Computed values

Calculations on Fe₈ZnCu₃O₁₆ (space group P4̄m2) with r²SCAN+U yield a density of 5.32 g/cm³ and an energy above competing phases of 72 meV/atom.

With DFT (r2SCAN), we obtain for Ni₄Gd₇Sb₇ (space group R3) a volume of 24.8 Å³/atom.

Calculations on PdCo₂S₄ (space group R3m) with DFT (PBEsol) yield a formation energy of -0.49 eV/atom.

Calculations on FeCu₆SbO₈ (space group C2/m) with r²SCAN+U yield a net magnetic moment of 0.00 μB/atom.

With r²SCAN+rVV10, we obtain for thorium ditelluride (space group P4/nmm) a computed least direct gap of 0.32 eV.

Calculations on ZnCo₆Ta (space group Fm3̄m) (double counting: fixed, bands: r2scan, kelvin: 600) with r²SCAN+DMFT at 600 K with a fixed double counting, paramagnetic yield a paramagnet's gap by DMFT of 0.0 eV.

With r²SCAN+rVV10, we obtain for HfMnCu₂S₄ (space group P2₁/c) a density of 5.76 g/cm³, an energy above competing phases of 11 meV/atom and a cohesive energy of 4.87 eV/atom.

Calculations on Y4Ge (space group P-1) with DFT (r2SCAN) yield a largest atomic moment of 0.33 μB, a magnetisation of 0.00 T, a size of the spin polarisation at Fermi level of 0.00 % and a lead of parallel spins over the best other order of -7 meV per magnetic atom.

Calculations on OsW (space group Pmma) with DFT (r2SCAN) yield a volume of 15.0 Å³/atom.

Calculations on TiFe₆Ni₅O₁₆ (space group P2/m) with r²SCAN+U yield a bulk modulus of 197 GPa.

Calculations on Fe₅Nb₄MgSb₅ (space group I4̄) (double counting: fixed, bands: r2scan, kelvin: 600) with r²SCAN+DMFT at 600 K with a fixed double counting, paramagnetic yield a paramagnet's gap by DMFT of 0.0 eV, a paramagnet's largest lasting local moment along one axis by DMFT of 0.59 μB and a largest instantaneous local moment along one axis by DMFT of 1.75 μB.

With PBEsol+DMFT at 600 K, we obtain for RuNiZnO₄ (space group P4₁22) a magnetic ions' share of the states at the poorer edge of that gap of 0.00 %.

With DFT (r2SCAN), we obtain for AlNbTi₄ (space group Cmmm) a shear modulus of 57.1 GPa and a Young's modulus of 149 GPa.

Calculations on niobium dioxide (space group P2₁/c) with r²SCAN+rVV10 yield a volume of 11.6 Å³/atom. As measured, NbO2 (I41/a) has a volume of 11.59 Å³/atom (diffraction).

Calculations on InCuBiSe₄ (space group I4̄m2) with r²SCAN+rVV10 yield a volume of 24.3 Å³/atom.

With hybrid DFT (HSE06), we obtain for WNa₄O₅ (space group P1̄) a computed least direct gap of 5.03 eV and a computed band gap with spin-orbit coupling of 4.91 eV.

With r²SCAN+rVV10, we obtain for NiMnTi₂Si₂ (space group P2₁/m) a shear modulus of 104 GPa and a Young's modulus of 256 GPa.

With PBEsol+DMFT at 600 K with a fixed double counting, we obtain for manganese monosilicide (space group P4/mmm) a magnetic ions' share of the states at the poorer edge of the gap by DMFT, taken as 0 if there is no gap or a wide band sets it of 0.00 % and a mean lasting moment of the Mn atoms by DMFT of 1.70 μB.

With DFT (r2SCAN), we obtain for Co₂Mg₃(310) (space group P4₁32) a work function of 3.68 eV.

With r²SCAN+rVV10, we obtain for Cu₄SO₄Te (space group P1) a formation energy of -0.73 eV/atom.

Calculations on zinc-blende cobalt(II) selenide with r²SCAN+rVV10 yield a net magnetic moment of 0.00 μB/atom.

With DFT (r2SCAN), we obtain for AlCaGe₃ (space group R3m) a density of 4.06 g/cm³, an energy above competing phases of 126 meV/atom, a cohesive energy of 3.75 eV/atom and a states at Fermi level of 0.36 per eV per atom.

With r²SCAN+rVV10, we obtain for BeHg₃S₄ (space group P1) a formation energy of -0.41 eV/atom.

Calculations on Ir₄Sc₃ (space group I4/mmm) (no spin) with DFT (r2SCAN) yield a density of 13.18 g/cm³, a cohesive energy of 6.59 eV/atom and a states at Fermi level of 0.361 per eV per atom.